Experiment gives ZrO2 (phase not stated) an electron affinity of 2.5 eV.
Q: What does PBE give for the (100) surface plane of rutile-type ZrO2 in P42/mnm (9.7 Å thick)?
A: The conduction band minimum below the vacuum level is 3.44 eV.

Q: What does PET-MAD-S 1.6 (machine-learned potential) give for the (100) surface plane of lanthanum antimonide (La2Sb) in I4/mmm (4.7 Å thick)?
A: The γ_surf is 0.83 J/m2.

Task: estimate the PBEsol result for the (010) surface plane of tantalum niobium oxide (TaNbO5) in P21/m (9.6 Å thick).
Answer: ionisation energy 6.19 eV

Task: estimate the PBEsol result for the (11-20) surface plane of Ru2PtNi intermetallic in P3m1 (8.1 Å thick).
Answer: density of states within about 0.2 eV of the Fermi energy 1.540 states/eV per atom

Task: estimate the PBEsol result for a vanadium dopant on a Ti site in titanium tantalum carbide (TiTaC) in Imma (substitution level 1/8) (remark: doubtful: the average over energy may be far from the value at the Fermi level itself, and can even change the other way).
Answer: density of states within about 0.4 eV of the Fermi energy 0.596 states/eV per atom

As measured, GeS (Pnma) has an electron affinity of 4.11 eV (photoemission ionisation energy minus band gap).
Q: What does LDA give for a sheet of orthorhombic GeS in Pnma (2L)?
A: The conduction band minimum below the vacuum level is 3.62 eV.

Q: What does PBE give for a neutral Ta-site vacancy in ordered KTa0.5Nb0.5O3 in Fm-3m (40-atom simulation cell, with respect to the elemental phases) (remark: doubtful: it includes the strain energy of another functional's geometry)?
A: The formation enthalpy is 17.24 eV.

Q: What does LAK give for ordered MgGeAs1.5P0.5 in C2 (remark: doubtful: it includes the strain energy of another functional's geometry)?
A: The formation energy is -0.36 eV per atom.

Task: estimate the PBEsol+U result for the (010) surface of Mg3Zn2O5 in Immm (8.6 Å film) (remark: doubtful: it includes the strain energy of another functional's geometry).
Answer: γ_surf 1.07 J/m2

Task: estimate the PBEsol+D3 result for a Sb dopant on a Si site in ordered MgGe0.5Si0.5N2 in P21 (substitution level 1/4) (remark: doubtful: it includes the strain energy of another functional's geometry).
Answer: energy of substitution 6.39 eV

Task: estimate the r2SCAN result for a Zn dopant on a Cu site (site 2 of 2) in ordered CuIn0.75Al0.25O2 in P2/m (with 12.5% zinc).
Answer: cell length a 5.586 angstrom, unit-cell edge length b 3.190 angstrom, unit cell dimension c 11.73 angstrom, ⟨d⟩ from the doped site to its 2 NNs 1.894 angstrom and relative change in volume per atom 1.138 %

As measured, InGaZnO4 (R-3m) has a band gap of 3.5 eV (single crystal).
Q: What does r2SCAN+D3(BJ) give for indium gallium zinc oxide (InGaZnO4) in R3m?
A: The calculated direct band gap is 1.797 eV.

Task: estimate the PBEsol result for a neutral N-site vacancy in cubic Hf3N4 (nitrogen-rich, 28 atoms/cell).
Answer: formation enthalpy 3.48 eV

In experiments on GeS0.5Se0.5 (alloy, Pnma), the ionisation energy is 5.6 eV (XPS).
Task: estimate the MS2 result for a sheet of ordered GeS0.5Se0.5 in P21/m (2L).
Answer: ionisation energy 4.78 eV

Task: estimate the PBE result for the (100) surface plane of lanthanum nickel silicide (LaNi2Si2) in I4/mmm (6.1 Å thick) (remark: doubtful).
Answer: density of states within about 0.2 eV of the Fermi energy 0.625 states/eV per atom

Task: estimate the B3LYP result for HfTi2VO8 in Cm.
Answer: magnetic moment per atom 0.08 μB/atom

Task: estimate the PBEsol result for ordered Cd2P3I0.5Cl0.5 in C2.
Answer: bulk elastic modulus 50 GPa

Q: What does PET-OMat-S (machine-learned potential) give for the (100) surface plane of ordered SrZr0.5Ti0.5O3 in I4/m (5.7 Å thick)?
A: The γ_surf is 0.82 J/m2.

Task: estimate the PBE+D3(BJ) result for a sheet of Ga6SeS5 (remark: doubtful).
Answer: ionisation energy 5.94 eV

In experiments on GeSe2 (amorphous, glass), the optical gap is 2.24 eV (approximate).
Task: estimate the HSE06@PBE result for GeSe2 in I-42d.
Answer: calculated bandgap energy 2.43 eV

Task: estimate the LDA result for the (010) surface plane of platinum palladium silicide (PtPdSi2) in Pmc21 (12.2 Å thick).
Answer: density of states within about 0.2 eV of the Fermi energy 0.446 states/eV per atom

Task: estimate the PBEsol result for the (10-10) surface plane of cinnabar CdTe (13.1 Å thick).
Answer: mean distance to the closest neighbouring atom 2.750 angstrom, film thickness measured between the outermost atomic centers 12.43 angstrom and minimum nearest-neighbour distance 2.703 angstrom

Task: estimate the PBEsol result for the (11-20) surface plane of α-LiAlO2 (11.2 Å thick).
Answer: ionisation energy 5.85 eV

Q: What does HSE06@PBE give for the (11-20) surface plane of GaBP2 in P3m1 (7.0 Å thick)?
A: The calculated bandgap energy is 1.68 eV.

Task: estimate the PBE+D3(BJ) result for Hf3S4Se2 in C2/m.
Answer: harmonic mean of the directional hole effective masses 0.273 m0, shear modulus (VRH average) 27.29 GPa and polycrystalline Young's modulus (Hill) 65.93 GPa

Q: What does rev-vdW-DF2 give for the (100) surface of Ru3Ga in I4/mmm (7.4 Å film)?
A: The electron work function is 5.10 eV.

Q: What does PBE+D3(BJ) give for the (100) surface of SiGeO4 in P-421m (8.7 Å film) (remark: doubtful: it includes the strain energy of another functional's geometry)?
A: The γ_surf is 1.24 J/m2.

Q: What does PW91 give for the (11-20) surface plane of ordered Ge0.25Si0.75 in R3m (5.8 Å slab, dangling bonds saturated with H) (remark: doubtful: it includes the strain energy of another functional's geometry)?
A: The surface energy referenced to the bulk and molecular H2 is 0.159 J/m2.

Task: estimate the AM05 result for the (010) surface plane of Pb2SnSe2Te in Imm2 (9.3 Å thick) (remark: doubtful: it includes the strain energy of another functional's geometry).
Answer: γ_surf 0.22 J/m2

Experiment gives Fe2Si (phase not stated) a density of 7 g/cm³.
Task: estimate the PBEsol result for iron silicide (Fe2Si) in I4/mmm.
Answer: cell length a 2.666 angstrom, unit cell dimension c 8.777 angstrom, mass density 7.439 g/cm3, mean distance to the closest neighbouring atom 2.359 angstrom and minimum nearest-neighbour distance 2.359 angstrom

Q: What does PBEsol give for a neutral Hg-on-Cd antisite in ordered Cd0.5Hg0.5S0.5Se0.5 in R3m (28-atom simulation cell, with respect to the elemental phases)?
A: The formation enthalpy is 0.77 eV.

Task: estimate the PBE result for a Pt dopant on an In site in ordered In0.5Al0.5O in P63/mmc (substitution level 1/8) (remark: doubtful).
Answer: net magnetic moment of the simulation cell (spin only) 0.202 μ_B and highest spin moment of any atom 0.024 μ_B